Computed values

Q: What does HSE06+D3 give for C$_6$F$_4$I$_2$ (space group P2$_1$/c) (-2% biaxial strain in the (001) plane)?
A: The a-axis lattice constant is 7.982 Å, the lattice parameter b is 5.937 Å, the lattice constant c is 9.553 Å, the theoretical density is 2.995 g/cm³, the mean nearest-neighbour distance is 1.466 Å and the shortest F nearest-neighbour distance is 1.336 Å.
As measured, C6F4I2 (P21/c) has a = 6.219, b = 11.617, c = 5.788 Å (180 K, X-ray diffraction, on the paper's own axes).

Task: estimate the PET-OMat-S (machine-learned potential) result for AlCu$_2$Ta (space group P6$_3$/mmc).
Answer: B$_0$ 160 GPa

Q: What does SevenNet-0 (machine-learned potential) give for B$_2$CaF$_2$O$_3$ (space group P31m)?
A: The heat of formation is -2.93 eV per atom.

Task: estimate the HSE06 result for Al$_3$Cd$_2$CrO$_8$ (space group R-3m) (on the lattice of Zn2CrAl3O8).
Answer: maximum spin magnetic moment on a single atom 2.865 μB

Q: What does r2SCAN give for wurtzite GeC (space group P63mc)?
A: The theoretical density is 5.893 g/cm³, the mean nearest-neighbour distance is 1.976 Å, the a-axis lattice constant is 3.222 Å, the lattice constant c is 5.305 Å and the shortest Ge–X distance (X any atom) is 1.976 Å.

Q: What does revTPSS give for O$_9$Pb$_3$SnTi$_2$ (space group Cm) (-4.5% uniaxial strain along [001])?
A: The harmonic mean of the directional hole effective masses is 0.591 m_0.

Q: What does PBEsol give for Ga$_4$ScTa$_2$ (space group I4/mmm) (-0.75% biaxial strain in the (001) plane)?
A: The volume per atom is 16.7 Å^3/atom.

Q: What does r2SCAN give for Ag$_2$Al$_5$Cu (space group Cmmm) (-2.25% biaxial strain in the (010) plane, other dimensions held)?
A: The mean nearest-neighbour distance is 2.694 Å, the shortest Al nearest-neighbour distance is 2.679 Å and the d$_{max}$ from Al to its first coordination shell is 2.849 Å.